DFT results

In₂GaP₃ [I-4m2] was studied in DFT-LDA, where its elastic stiffness constant C33 equals 112.7 GPa, its elastic stiffness constant C44 equals 50.66 GPa, its isotropic Poisson ratio (VRH) equals 0.282, its empirical-model Hv equals 5.864 GPa, its longitudinal acoustic velocity (polycrystalline average) equals 5.208 km s⁻¹ and its transverse acoustic velocity v_T in polycrystalline form equals 2.869 km s⁻¹. MgZnMnO4 [Imma] was studied in PBE+U, where its magnetic moment per atom equals 0.0 μB per atom. Within GGA-PBE, TaNb₅AsP₅ [Cm] is found to have a theoretical bandgap of 0.0 eV. ZrTi2CrC4 [C2/m] (-0.5% biaxial strain in the (001) plane) was studied in GGA-PBEsol, where its lattice parameter along the a axis equals 10.10 Å, its lattice constant b equals 3.072 Å, its c-axis length equals 5.302 Å, its ρ equals 5.871 g/cm³, its mean nearest-neighbour distance equals 2.129 Å and its d_min(Ti–first shell) equals 2.111 Å. TaCrP₈ [C2] was studied in PET-OMat-S (machine-learned potential), where its lowest optical-branch frequency at the BZ center (negative for an imaginary mode) equals 122.5 1/cm. dihafnium nitride [P4₂/mnm] was studied in LAK, where its DOS near E_F (about ±0.2 eV) equals 0.373 states/eV per atom. IrPtNi2Si4 [Pm] (-2.4% biaxial strain in the (100) plane) was studied in MACE-MPA-0 (machine-learned potential), where its V/N equals 13 Å^3/atom. ZrTaCoSi2 [I-4m2] (-3% biaxial strain in the (001) plane) was studied in GGA-PBE, where its DOS near E_F (about ±0.2 eV) equals 0.741 states/eV per atom, its spin polarization ratio near the Fermi energy equals 8.02 %, its largest local spin magnetic moment μ_spin equals 1.099 μ_B, its E(ε) − E(0) equals 24.65 meV atom⁻¹ and its average in-plane normal stress (+ tensile, − compressive) equals -8.336 GPa. Within GW (G₀W₀@LDA), calcium titanate [P4mm] is found to have a theoretical direct gap E_g,dir of 4.932 eV. When CaTiO3 (orthorhombic perovskite, Pnma) is measured, the smallest direct gap is 3.5 eV (Gamma-Gamma, approximate). Hf₂VWMn₄ [R-3m] was studied in PET-OMat-S (machine-learned potential), where its bulk elastic modulus equals 192 GPa. Within GGA-PBEsol, Heusler Co2MnSi [Fm-3m] (remark: doubtful) is found to have a longitudinal acoustic velocity (polycrystalline average) of 7.208 km s⁻¹, a transverse acoustic velocity v_T in polycrystalline form of 3.898 km s⁻¹ and a θ_D from elastic constants of 587.2 K. Experiment gives Co2MnSi (Fm-3m) a Debye temperature of 520 K (calorimetric, low-temperature specific heat). ScInN₂ [C2/m] (+1.5% biaxial strain in the (001) plane) was studied in r²SCAN (remark: doubtful), where its harmonic mean of the directional hole effective masses equals 0.706 m₀. ZrSnS₄ [P2/m] (-1% uniaxial strain along [001]) was studied in PBE+D3(BJ), where its V/N equals 22 Å^3/atom. Within GGA-PBE, Zr₄Cu₄HgGe [Cmmm] is found to have a theoretical bandgap of 0.0 eV. Within r²SCAN, a two-dimensional (2D) nanosheet of HfMoZr₂Te₈ is found to have a spin polarization ratio near the Fermi energy of 38.62 % and a largest local spin magnetic moment μ_spin of 2.107 μ_B. Within GGA-PBEsol, α-aluminum arsenate is found to have a ρ of 3.327 g/cm³, a mean nearest-neighbour distance of 1.715 Å, a lattice parameter along the a axis of 5.032 Å, a c-axis length of 11.33 Å and an average distance from the Al site to its 4 nearest neighbors of 1.762 Å. Experiment gives it a density of 3.36 g/cm³ (trigonal, 293 K, X-ray density) and a = 5.028, c = 11.228 Å (low-quartz type, single crystal, 300 K, single-crystal X-ray diffraction). A two-dimensional (2D) nanosheet of Pb₂CrWTe₆ was studied in GGA-PBEsol, where its mean nearest-neighbour distance equals 2.762 Å, its vertical height h between the lowest and highest atoms equals 3.525 Å, its lattice parameter along the a axis equals 6.970 Å and its average distance from the Pb site to its 4 nearest neighbors equals 3.148 Å. Within PBE0@PBE, In2GaAlSb4 [P-4m2] (-1.2% biaxial strain in the (001) plane) is found to have a theoretical direct gap E_g,dir of 1.477 eV. Ga₇P₄As₃ [R3] was studied in HSE06@PBE, where its theoretical direct gap E_g,dir equals 2.123 eV. CrReS₆ [P4/m] was studied in GGA-PBE, where its DOS near E_F (about ±0.2 eV) equals 0.453 states/eV per atom. WTiSSe₃ [P3m1] was studied in DFT-LDA, where its V/N equals 19 Å^3/atom. KNiPS4 [P42/mnm] (+1% biaxial strain in the (001) plane) was studied in GGA-PBE (remark: doubtful), where its harmonic mean of the directional hole effective masses equals 4.544 m₀. Within AM05, YSc₃AlN₅ [I4mm] is found to have a theoretical bandgap of 0.0 eV. Ga₆Se₅S [Cm] was studied in PET-OMat-S+D3(BJ) (machine-learned potential), where its modulus of rigidity (Hill average) equals 19.49 GPa and its VRH Young's modulus equals 48.68 GPa.